| formula | symmetry | experiment | method | remark | result |
|---|---|---|---|---|---|
| FeSeO4 | Cmcm | - | HSE06 hybrid DFT | - | sizes of the largest moments within atomic spheres (Fe) 3.46 μB |
| MnGeO₂Br | P2₁/m, #11 | - | HSE06 hybrid DFT | - | sizes of the largest moments within atomic spheres (Mn) 4.19 μB; sizes of the largest moments within atomic spheres (Ge) 0.11 μB |
| BaMoSbO6 | P312 | - | HSE06 hybrid DFT | - | sizes of the largest moments within atomic spheres (Mo) 0.54 μB |
| Tl₃CrF₆ (thallium chromium fluoride) | P2₁/c, #14 | - | HSE06 hybrid DFT | - | sizes of the largest moments within atomic spheres (Cr) 2.44 μB |
| Y₂NiTiO₆ (yttrium nickel titanium oxide) | P2₁/c, #14 | - | HSE06 hybrid DFT | - | sizes of the largest moments within atomic spheres (Ni) 1.70 μB |
| MnFe₃Sb₂(PO₄)₆ | P1, #1 | - | HSE06 hybrid DFT | - | sizes of the largest moments within atomic spheres (Fe) 4.10 μB; sizes of the largest moments within atomic spheres (Mn) 3.30 μB; sizes of the largest moments within atomic spheres (O) 0.12 μB |
| NdFe3(BO3)4 | R32 | ordered moment = 4.22 μB (trigonal huntite-type, single crystal, for Fe, 5 K, single-crystal neutron diffraction) | HSE06 hybrid DFT | 4f moments left out | sizes of the largest moments within atomic spheres (Fe) 4.07 μB |
| Li4CoTiO6 | C2 | - | HSE06 hybrid DFT | - | sizes of the largest moments within atomic spheres (Co) 1.03 μB |
| K₃WCl₂F₆ | P-3m1, #164 | - | HSE06 hybrid DFT | - | sizes of the largest moments within atomic spheres (W) 0.44 μB |
| MnPO₄ | C2/c, #15 | - | HSE06 hybrid DFT | - | sizes of the largest moments within atomic spheres (Mn) 3.23 μB |
| Na₂SrInF₈ (sodium strontium indium fluoride) | Pmmm, #47 | - | HSE06 hybrid DFT | - | sizes of the largest moments within atomic spheres (F) 0.26 μB |
| PbCe4S8 | C2/m | - | HSE06 hybrid DFT | - | sizes of the largest moments within atomic spheres (Ce) 0.97 μB |
| C₁₂H₁₆F₆N₂O₄V₂ | P-1, #2 | - | HSE06 hybrid DFT | - | sizes of the largest moments within atomic spheres (V) 0.73 μB; sizes of the largest moments within atomic spheres (O) 0.12 μB |
| ordered VBr₂.₅Cl₀.₅ | P1, #1 | - | HSE06 hybrid DFT | - | sizes of the largest moments within atomic spheres (V) 1.77 μB |
| Ra4Mo3O10 | Immm | - | HSE06 hybrid DFT | - | sizes of the largest moments within atomic spheres (Mo) 1.10 μB |
| C₂H₆ClCuN₇ | P2₁/c, #14 | - | HSE06 hybrid DFT | - | sizes of the largest moments within atomic spheres (Cu) 0.66 μB |
| Tl₃WBr₂Cl₆ | P-1, #2 | - | HSE06 hybrid DFT | - | sizes of the largest moments within atomic spheres (W) 0.60 μB |
| LiY₂Ti₂O₅S₂ | Immm, #71 | - | HSE06 hybrid DFT | - | sizes of the largest moments within atomic spheres (Ti) 0.33 μB |
| NaMgZn2F8 | C2/m | - | HSE06 hybrid DFT | - | sizes of the largest moments within atomic spheres (Zn) 0.15 μB |
| Rb₂CuF₆ (rubidium copper fluoride) | I4/mmm, #139 | - | HSE06 hybrid DFT | - | sizes of the largest moments within atomic spheres (Cu) 0.52 μB; sizes of the largest moments within atomic spheres (F) 0.14 μB |
| Ce₂AgBr₈ (cerium silver bromide) | C2/m, #12 | - | HSE06 hybrid DFT | - | sizes of the largest moments within atomic spheres (Ce) 0.98 μB; sizes of the largest moments within atomic spheres (Br) 0.27 μB; sizes of the largest moments within atomic spheres (Ag) 0.27 μB |
| BeNiGe₂O₆ | C2/c, #15 | - | HSE06 hybrid DFT | - | sizes of the largest moments within atomic spheres (Ni) 1.72 μB |
| La₂MoO₅ (lanthanum molybdenum oxide) | P4/m, #83 | - | HSE06 hybrid DFT | - | sizes of the largest moments within atomic spheres (Mo) 0.45 μB |
| RbNa₂UBr₆ (rubidium sodium uranium bromide) | R3, #146 | - | HSE06 hybrid DFT | - | sizes of the largest moments within atomic spheres (U) 2.79 μB |
| Ca₂YbCu₂O₄Br₂ | I4/mmm, #139 | - | HSE06 hybrid DFT | - | sizes of the largest moments within atomic spheres (Yb) 0.89 μB; sizes of the largest moments within atomic spheres (Cu) 0.39 μB |
| Mg30CoVO32 | P4/mmm | - | HSE06 hybrid DFT | - | sizes of the largest moments within atomic spheres (Co) 2.60 μB; sizes of the largest moments within atomic spheres (V) 2.20 μB |
| LuNiF₆ (lutetium nickel fluoride) | C2/m, #12 | - | HSE06 hybrid DFT | - | sizes of the largest moments within atomic spheres (Ni) 0.84 μB |
| Ba₄AuAsI₂ | P2/m, #10 | - | HSE06 hybrid DFT | - | sizes of the largest moments within atomic spheres (Au) 0.14 μB; sizes of the largest moments within atomic spheres (Ba) 0.11 μB |
| CoRhNbO₆ (cobalt rhodium niobium oxide) | P4₂nm, #102 | - | HSE06 hybrid DFT | - | sizes of the largest moments within atomic spheres (Rh) 0.52 μB; sizes of the largest moments within atomic spheres (O) 0.10 μB |
| K₂NaSnF₈ (potassium sodium tin fluoride) | P2/m, #10 | - | HSE06 hybrid DFT | - | sizes of the largest moments within atomic spheres (F) 0.48 μB |
| KBiVBr₆ (potassium bismuth vanadium bromide) | P-31c, #163 | - | HSE06 hybrid DFT | - | sizes of the largest moments within atomic spheres (V) 2.60 μB |
| CaMn₃Ga₄O₁₂ (calcium manganese gallium oxide) | Im-3, #204 | - | HSE06 hybrid DFT | - | sizes of the largest moments within atomic spheres (Mn) 3.28 μB |